formula  space group  case  expt.  method  remark  result
GeSe2 (germanium(IV) selenide)  -  2D sheet, +3.2% in-plane biaxial strain  -  r²SCAN  -  EA 5.9 eV
Ga2AlP3  Imm2, #44  -  -  HSE06@PBE  -  computed band gap 2.3 eV
CoPtCu  P3m1  +1.6% biaxial strain in the (0001) plane, other dimensions held  -  LDA  -  mean density of states in a window of roughly ±0.2 eV centred on EF 1.000 states/eV per atom; mean carrier speed at the Fermi energy 3.458 10⁵ m/s; electron spin polarization in an energy window around EF -62.60 %; largest single-site spin moment (m_max) 1.720 μ_B
HfTiN2  C2/m, #12  -  -  PBEsol  -  mean density of states in a window of roughly ±0.2 eV centred on EF 0.316 states/eV per atom
Zn2HfSnO6  R3, #146  -  -  SevenNet-0 (machine-learned potential)  -  GH 68.65 GPa; isotropic Young's modulus in the Voigt–Reuss–Hill (VRH) scheme 181.9 GPa; elastic stiffness coefficient c11 285.9 GPa; elastic stiffness coefficient c12 144.6 GPa; elastic stiffness coefficient c13 119.1 GPa; elastic stiffness coefficient c33 232.1 GPa
InGaN2  P63mc, #186  external pressure of 4 GPa  In0.5Ga0.5N (alloy, wurtzite, P63mc): band gap 1.75 eV (film, 295 K, optical absorption)  vdW-DF2  -  computed direct gap Eg,dir 0.410 eV
Mn2PdNi5  Pmmm, #47  -  -  PBEsol  -  volumetric mass density 9.291 g/cm³; average nearest-neighbor distance 2.488 Å; a-axis length 3.568 Å; lattice parameter b 3.579 Å; unit-cell parameter c 7.135 Å; average distance from the Pd site to its 12 nearest neighbors 2.558 Å
In2BAs3  P3m1, #156  -  -  PBE  -  ΘD (elastic) 247.1 K
Cd (elemental cadmium)  R-3m, #166  -  Cd (hexagonal, P63/mmc): density 8.65 g/cm³ (298 K)  PBE  -  volumetric mass density 7.896 g/cm³; average nearest-neighbor distance 3.032 Å; unit-cell parameter c 3.476 Å; average distance from the Cd site to its 6 nearest neighbors 3.032 Å
Hg3ZnCdSeTe4  Cm, #8  biaxial ε∥ = +0.8%, (010) plane  -  PBE  -  longest Se–X distance (X = first-shell neighbor) 2.751 Å; ε⊥ (normal to the (010) plane) -0.647 %
Ba3ZrTi2O9  Amm2, #38  biaxial ε∥ = +2%, (001) plane  -  LDA  doubtful  harmonic mean of the directional hole effective masses 1.438 m₀
HfTi3Si4  Pm  -0.5% biaxial strain in the (001) plane  -  PBE  -  computed band gap 0.0 eV
YbZrWO6  P4mm  on the lattice of YbTiWO6  -  PBEsol  -  computed band gap 0.0 eV
TaW3Si8  Cmmm, #65  -  -  PET-OMAD-S (machine-learned potential)  without LO-TO splitting  top zone-centre optical mode 405 cm⁻¹
BiAlPAs  Pmm2, #25  -  -  PBE  -  mean atomic volume 28 A^3/atom
W3MoS2Se6  P3m1  +2.4% uniaxial strain along [11-20]  -  GFN1-xTB (tight binding)  -  harmonic mean of the directional hole effective masses 0.734 m₀; strain-induced change in total energy 5.224 meV atom⁻¹; stress along the uniaxial loading direction (positive for tension) 3.667 GPa